| Compound | Space group | System | Theory | Remark | Result | lab value |
|---|---|---|---|---|---|---|
| AlIn4ScN6 | Pm | - | PBEsol | - | calculated band gap 0.72 eV | - |
| WNbS2Se2 | Cm | 2D slab, 2 ML | optB88-vdW | - | density of states within about 0.2 eV of the Fermi level 0.525 states/eV per atom | - |
| Al2Ga3InN6 | P3m1 | neutral interstitial oxygen, 36-atom supercell | PBE+D3(BJ) | - | calculated widest gap near the Fermi level 1.252 eV; calculated gap between filled and empty levels 1.252 eV | - |
| NiPdGe | Pmn2_1 | neutral palladium monovacancy (site 2 of 2), 24-atom host supercell, chemical potentials taken from the elemental phases | LDA | doubtful: it includes the strain energy of another functional's geometry | defect formation energy 1.08 eV | - |
| AlInB6P4Sb4 | Cm | - | PBE | - | mean distance from In to its nearest neighbour 2.354 Å; mean distance from Al to its nearest neighbour 2.244 Å | - |
| Sn2Sb2Te5 | Cm | bismuth atom occupying a tellurium lattice site (site 3 of 5), on 1 of 20 sublattice sites | r2SCAN | - | calculated gap between filled and empty levels 0.000 eV | - |
| bcc elemental iron(111) slab | Im-3m | 14.6 Å slab | PBEsol | - | mean distance to the nearest neighbour 2.370 Å; distance between the film's outermost nuclei 13.46 Å; shortest distance between two atoms 2.316 Å | - |
| wolframite-type MgWO4 | P2/c | (010) surface, 17.3 Å film | r2SCAN | - | ionization energy 7.26 eV | - |
| CoRh | R-3m | - | PBE | - | density of states within about 0.2 eV of the Fermi level 1.484 states/eV per atom; mean Fermi velocity 3.588 10⁵ m/s; spin polarisation near the Fermi level -18.86 %; largest spin moment on one atom 1.796 μB | - |
| α-calcium difluoride | - | oxygen atom occupying a fluorine lattice site, on 1 of 16 sublattice sites | SevenNet-l3i5 (machine-learned potential) | - | substitution energy 4.35 eV | - |
| WTe2 | Pmn21 | sheet, 1 layer | PBE | - | work function 4.26 eV | WTe2 (Pmn21): work function = 4.9 eV ((001) face, laser ARPES) |
| HfTiN | Cmmm | - | r2SCAN | - | density of states within about 0.2 eV of the Fermi level 0.418 states/eV per atom | - |
| In4O3Te3 | P1 | neutral oxygen monovacancy (site 3 of 3), 30-atom host supercell, chemical potentials taken from the elemental phases | MACE-MPA-0 (machine-learned potential) | - | defect formation energy 3.03 eV | - |
| GaPtLi2(110) slab | F-43m | 6.3 Å slab | PBEsol | - | density of states within about 0.2 eV of the Fermi level 0.427 states/eV per atom | - |
| Al5GaAs6(100) slab | C2/m | 6.7 Å slab | PBE | doubtful | density of states within about 0.2 eV of the Fermi level 0.198 states/eV per atom | - |
| WMg | Cmmm | - | LDA | - | density of states within about 0.2 eV of the Fermi level 0.592 states/eV per atom | - |
| SnZn2Mg2SiO8 | Imm2 | - | MACE-MPA-0+D3(BJ) (machine-learned potential) | - | energy of formation -2.29 eV/atom | - |
| SeS3 | P3_121 | - | PBE+D3(BJ) | - | energy of formation -0.04 eV/atom | - |
| Al3Ga3PSb5 | P3m1 | neutral aluminum monovacancy (site 1 of 3), 36-atom supercell | r2SCAN | doubtful: the moment doesn't fit the electron count, so bands are partly filled on this k-mesh | net spin moment of the cell 0.706 μB; largest spin moment on one atom 0.086 μB | - |
| SnNaN | P6_3mc | - | PBEsol | - | volume 17.3 Å³/atom | volume = 17.44 Å³/atom (220 K, diffraction) |
| SnZnCs6S6 | Cm | chlorine atom occupying a sulfur lattice site (site 2 of 4), on 1 of 12 sublattice sites | PBEsol | - | lattice constant a 9.168 Å; lattice constant b 13.54 Å; lattice constant c 8.294 Å; mean distance from the doped site to its 2 nearest neighbours 2.835 Å; change in volume per atom 0.670 % | - |
| SnGeSeTe(010) slab | R3m | 8.4 Å slab | HSE06 | - | calculated band gap 0.99 eV | - |
| CdSeO4 | Pmn21 | - | MACE-MPA-0 (machine-learned potential) | - | volume 14.3 Å³/atom | - |
| W2Mg5CaO12 | P-1 | - | SCAN | doubtful: it includes the strain energy of another functional's geometry | energy of formation -2.78 eV/atom | - |
| HgCdSeTe | R3m | - | MACE-MPA-0 (machine-learned potential) | - | volume 33.9 Å³/atom | - |
| pyrite platinum diphosphide(001) slab | - | 11.4 Å slab | PET-OMAD-S (machine-learned potential) | - | surface energy 1.55 J/m2 | - |
| SnGe2SSe2(11-20) slab | P3m1 | 7.9 Å slab | r²SCAN+rVV10 | - | ionization energy 4.94 eV | - |
| Cd3Pd | Pm-3m | platinum atom occupying a palladium lattice site, on 1 of 8 sublattice sites | MACE-MPA-0 (machine-learned potential) | - | substitution energy 0.17 eV | - |
| Cu2Co | P-3m1 | - | MEAM (force field) | - | shear modulus (Hill average) 59.13 GPa; Young's modulus (Hill average) 159.3 GPa; elastic constant C11 274.5 GPa; elastic constant C12 130.8 GPa; elastic constant C13 121.9 GPa; elastic constant C33 267.4 GPa | - |
| tetragonal barium lead oxide(100) slab | I4/mcm | 12.0 Å slab | MACE-MPA-0 (machine-learned potential) | - | surface energy 0.67 J/m2 | - |
| indium orthoniobate(001) slab | P2/c | 7.8 Å slab | PW91 | - | ionization energy 6.62 eV | - |
| SnGeN2 | Ima2 | (010) surface, 11.7 Å film | PBEsol | - | electron affinity 3.93 eV | - |